According to PBE, Tb3Co9Ga4 (Pm-3m, #221) has a volume of 14.4 Å³ per atom.

At the PBE level, TaSbS5 (Cmcm) shows a volume of 35.4 Å³ per atom.

At the LDA level, LiLaSn2O6 (Pmm2, #25) shows a volume of 13.0 Å³ per atom.

According to WC, D03 Mn3Ga (AFM stacking of FM (110) layers) has a volume of 11.7 Å³ per atom.

Experiment gives KI (Fm-3m) a volume of 44.09 Å³/atom (diffraction). At the RPBE level, KI (potassium iodide) (Fm-3m, #225) shows a volume of 50.3 Å³ per atom.

At the PET-OMAD-S (machine-learned potential) level, Cd7S5Se2 (I-4m2) shows a volume of 25.7 Å³ per atom.

When Ti (P63/mmc) is measured, the volume is 17.66 Å³/atom (diffraction). At the LDA level, Ti (titanium) (P6/mmm, #191) shows a volume of 15.9 Å³ per atom.

According to LDA, ordered SnS1.5Se0.5 (Cm, #8) (at a pressure of 3 GPa) has a volume of 20.9 Å³ per atom.

At the GFN1-xTB (tight binding) level, C3Si5 (R3m, #160) shows a volume of 13.6 Å³ per atom.

At the LAK level, half-Heusler TiCoSb (F-43m) shows a volume of 17.3 Å³ per atom.

When NiV2O6 (P-1) is measured, the volume is 10.88 Å³/atom (diffraction). According to PBEsol, triclinic nickel metavanadate has a volume of 10.5 Å³ per atom.

According to PBE, PtFe5 (P4/mmm, #123) has a volume of 12.5 Å³ per atom.

According to GFN1-xTB (tight binding), ordered W0.5Mo0.5Se2 (P-6m2, #187) (remark: doubtful: it relaxed to a cell whose proportions differ from the given one's by over 8%) has a volume of 19.3 Å³ per atom.

At the r2SCAN level, Ru3Ir (P-6m2, #187) shows a volume of 13.7 Å³ per atom.

At the LDA level, SnGe (P63mc) shows a volume of 27.2 Å³ per atom.

According to SevenNet-0+D3(BJ) (machine-learned potential), BaSc2ZrO6 (P4/mmm, #123) has a volume of 13.0 Å³ per atom.